Formula; Space group; Method; Volume [Å³ per atom]; measured
LiScRuGe; #216; r²SCAN; 14.9; -
Li2MgS2; #164; r2SCAN+rVV10; 15.9; -
BaCCl; #12; vdW-DF-cx; 26.7; -
Ba3SbO; #221; r2SCAN+rVV10; 31.0; -
TmNiIn; #189; r²SCAN; 19.2; -
BaGeTeO6; #149; r2SCAN+rVV10; 14.5; -
CuCl-IV; -; r²SCAN; 17.3; CuCl (P63mc): volume 21.25 Å³/atom (diffraction)
Na2(BH4)Cl; #115; r²SCAN; 12.3; -
LaBN2; #167; r²SCAN; 13.0; LaBN2 (P-1): volume 12.64 Å³/atom (diffraction)
Mg2Ir5GeB2; P4/mbm; r²SCAN; 12.9; -
BaGe2Cl6; #12; vdW-DF-cx; 28.8; -
BaGa; #63; GGA-PBE; 35.5; -
Na3ScBr6; #14; HSE; 28.6; Na3ScBr6 (P-31c): volume 29.78 Å³/atom (diffraction)
cubic Ca2Ge; -; r²SCAN; 30.7; Ca2Ge (P63mc): volume 31.39 Å³/atom (diffraction)
RhTeI; #59; r2SCAN+rVV10; 28.5; -
CuNb3PS4; #25; r²SCAN; 17.7; -
Ca2MgTeO6; P21/c; r²SCAN; 11.7; -
NdMg; Pm-3m; r²SCAN; 29.6; volume 28.96 Å³/atom (diffraction)
ErRhGe; #62; r²SCAN; 18.2; -
Cr3O2Cl2; #12; r2SCAN+U+rVV10; 15.7; -
tetradymite-type Hf2PTe2; R-3m; r²SCAN; 25.7; -
KScO2; #166; r²SCAN; 13.6; -
KCd2As2; #164; r²SCAN; 27.7; -
CdBr2; P-3m1; r2SCAN+rVV10; 28.7; -
Na3IrCl6; #163; r²SCAN; 24.1; -
BaPbOI2; #12; r2SCAN+rVV10; 34.3; -
RbBeVO4; #216; PBE0; 15.9; -
BaLuSb; I4/mmm; r2SCAN+rVV10; 34.2; -
PbMgGe2Cl14; P-31c; vdW-DF-cx; 30.8; -
CsNiAs; #62; r²SCAN; 30.7; -
Cu9Mg7Al9Te25; #1; r²SCAN; 29.1; -
Mg2MnSbO6; P1; r2SCAN+U; 10.7; -